Calculated properties

Cs<sub>2</sub>Al<sub>2</sub>SO<sub>3</sub> in R-3m | GGA-PBE | bulk modulus B 65 GPa
YNiSb in F-43m | PBE+U | volume 21 Å³/atom [measured: volume = 20.96 Å³/atom (diffraction)]
WSi<sub>2</sub>, film with its surfaces parallel to the (0001) planes, ~9 Å thick, outermost W replaced by Ta | GGA-PBEsol | vacuum work function 3.9 eV
InGaSbBi(11-20) surface in R3m, d<sub>slab</sub> = 4.5 Å | GGA-PBEsol | surface formation energy 0.3 J m-2
InGaSe2 in R3m, sheet, 2 layers | LDA | computed VBM–CBM gap 0.9 eV
Mg<sub>2</sub>Y<sub>4</sub>GeSb<sub>3</sub> in Amm2 | GGA-PBEsol | formation energy per atom -0.8 eV/atom
BiAsO4 in I41/a | LAK (remark: doubtful: it includes the strain energy of another functional's geometry) | formation energy per atom -1.5 eV/atom [measured: BiAsO4 (phase not stated): formation enthalpy = -795.21 kJ/mol (298.15 K)]
romarchite (SnO), ultrathin sheet, 3 layers thick | LDA | energy of cleavage 0.5 J m-2
PtTe, film with its surfaces parallel to the (10-10) planes, with a thickness of about 7 Å | GGA-PBEsol | computed VBM–CBM gap 0.0 eV
stage-1 LiC<sub>6</sub>(10-10) surface, d<sub>slab</sub> = 3.7 Å | r²SCAN | vacuum work function 6.5 eV
ordered Hf<sub>0.5</sub>Zr<sub>0.5</sub>N in C2/m | GGA-PBE | lattice parameter a 12.25 Å | b lattice parameter 3.176 Å | lattice constant c 5.503 Å | ρ 10.34 g/cc | mean nearest-neighbour (NN) spacing 2.278 Å | conventional unit cell angle β 116.7 degrees
TiW<sub>4</sub> in C2/m | PW91 | volume 16 Å³/atom
Sr3Ga3Si2TaO14 in P321, neutral O vacancy (next to 1 Ga and 1 Ta), 46-atom cell | GGA-PBEsol | average displacement of first-nearest-neighbor atoms away from the defect site -0.127 Å | largest host-atom relaxation distance 0.368 Å
beta-PbO in Pbcm, sheet, 2 layers | r2SCAN+rVV10 | electron band mass 0.37 mₑ
ordered Zr<sub>0.25</sub>Ti<sub>0.75</sub>O<sub>2</sub> in Pm, neutral O vacancy (V<sub>O</sub>) (site 6 of 8), vs. pure elements, 24 atoms/cell | MACE-MPA-0 (machine-learned potential) (remark: doubtful) | E<sub>form</sub> 5.9 eV
HfZr<sub>2</sub>WO<sub>8</sub> in P-4m2 | LDA | electronic density of states near the Fermi level (within about 0.4 eV) 0.288 states/eV per atom | excess enthalpy over a mechanical mixture of P-4m2 Hf<sub>3</sub>WO<sub>8</sub> and P-4m2 Zr<sub>3</sub>WO<sub>8</sub> -0.615 meV/atom
Ga<sub>5</sub>Al<sub>2</sub>PAs<sub>6</sub> in Cm, Sb incorporated on the As sublattice (Sb<sub>As</sub>) (site 5 of 6), sublattice concentration 1/18 | HSE06@PBE | computed maximum gap around the Fermi energy 1.399 eV | computed E<sub>LUMO</sub> − E<sub>HOMO</sub> 1.399 eV
MgCd<sub>2</sub>ZnSe<sub>4</sub> in I-4 | PBEsol+U | computed VBM–CBM gap 1.2 eV
LaYO3 in P3m1, (11-20) surface, 3.8 Å film | GGA-PBEsol | computed VBM–CBM gap 2.9 eV
In2GaPAs2 in I-4m2 | PET-MAD-S 1.6 (machine-learned potential) | volume 26 Å³/atom
SrCeO<sub>3</sub> in P3m1 | SevenNet-0 (machine-learned potential) | formation energy per atom -3.1 eV/atom [measured: SrCeO3 (Pnma): formation enthalpy = -1687 kJ/mol (298.15 K, solution calorimetry in HCl + KI)]
ordered Ga<sub>0.75</sub>Al<sub>0.25</sub>N(11-20) surface in P3m1, d<sub>slab</sub> = 8.0 Å | revPBE+D3(BJ) | computed direct gap E<sub>g</sub>,dir 1.873 eV [measured: Ga0.75Al0.25N (alloy, P63mc): band gap = 3.95 eV (film, 106 nm, 300 K, spectroscopic ellipsometry)]
Ti<sub>2</sub>PdZn in P4/mmm, neutral Zn-on-Ti antisite (Zn<sub>Ti</sub>), +2% biaxial (001) strain, 32-atom supercell, elemental reference states | GGA-PBEsol | E<sub>form</sub> 0.1 eV
C, substitutional P atom (P<sub>C</sub>) in a sheet, sublattice concentration 1/32 | GGA-PBEsol (remark: doubtful) | substitutional energy 2.9 eV